First-principles data

Q: What does r²SCAN give for Ga4C3 (space group R-3m) (-0.8% biaxial strain in the (0001) plane)?
A: The wavenumber of the lowest-lying optical phonon at the Brillouin zone centre (negative if imaginary) is 101.1 cm⁻¹.

Task: estimate the HSE result for VNaCl3 (space group P63/mmc, hexagonal) (remark: not the ground state).
Answer: wavenumber of the lowest-lying optical phonon at the Brillouin zone centre (negative if imaginary) -88.92 cm⁻¹

Q: What does r²SCAN give for Al3Ga2P4As (space group Imm2, orthorhombic) (+1.2% biaxial strain in the (010) plane)?
A: The wavenumber of the lowest-lying optical phonon at the Brillouin zone centre (negative if imaginary) is 81.08 cm⁻¹, the ε_∞ (isotropic average) is 8.354 and the zero-frequency electronic refractive index (directional average) is 2.890.

Task: estimate the HSE result for CuAu-ordered InCuS2 (space group P-4m2, tetragonal) (+1.5% biaxial strain in the (110) plane).
Answer: wavenumber of the lowest-lying optical phonon at the Brillouin zone centre (negative if imaginary) 68.57 cm⁻¹

Q: What does GGA-PBEsol give for Nb2BaO6 (space group C2/m, monoclinic)?
A: The wavenumber of the lowest-lying optical phonon at the Brillouin zone centre (negative if imaginary) is 84.74 cm⁻¹, the ε_∞ (isotropic average) is 4.234 and the zero-frequency electronic refractive index (directional average) is 2.058.

Task: estimate the GGA-PBEsol result for RuIn3 (space group P42/mnm).
Answer: wavenumber of the lowest-lying optical phonon at the Brillouin zone centre (negative if imaginary) 47.90 cm⁻¹, average lattice thermal conductivity at 300 K 4.075 W/m-K, κ_lat ⊥ c at 300 K 4.373 W/m-K, lattice thermal conductivity in the c direction at 300 K 3.480 W/m-K and average lattice thermal conductivity of the isotopically pure crystal at 300 K 4.089 W/m-K
In experiments on it, the thermal conductivity is 5.5 W/(m K) (300 K, less the electrons' part, lattice part) and the thermal conductivity is 2 W/(m K) (polycrystal, 290 K, steady state).

Q: What does GGA-PBEsol give for Pt2RhSc (space group P4/mmm, tetragonal) (+2% uniaxial strain along [100])?
A: The wavenumber of the lowest-lying optical phonon at the Brillouin zone centre (negative if imaginary) is 120.9 cm⁻¹.

Q: What does HSE give for Al2GaZr (space group I4/mmm, tetragonal)?
A: The wavenumber of the lowest-lying optical phonon at the Brillouin zone centre (negative if imaginary) is 78.65 cm⁻¹.

Q: What does r²SCAN give for WV (space group Fd-3m, cubic) (+1.5% biaxial strain in the (111) plane)?
A: The wavenumber of the lowest-lying optical phonon at the Brillouin zone centre (negative if imaginary) is 186.8 cm⁻¹.

Q: What does r²SCAN give for CuIn2SnBi (space group P3m1)?
A: The wavenumber of the lowest-lying optical phonon at the Brillouin zone centre (negative if imaginary) is 45.23 cm⁻¹.

Q: What does DFT-LDA give for SnBr2I2 (space group C2/c, monoclinic) (at 3 GPa)?
A: The wavenumber of the lowest-lying optical phonon at the Brillouin zone centre (negative if imaginary) is 30.18 cm⁻¹.

Task: estimate the vdW-DF-cx result for Sc2AgSn (space group Fm-3m).
Answer: wavenumber of the lowest-lying optical phonon at the Brillouin zone centre (negative if imaginary) 100.8 cm⁻¹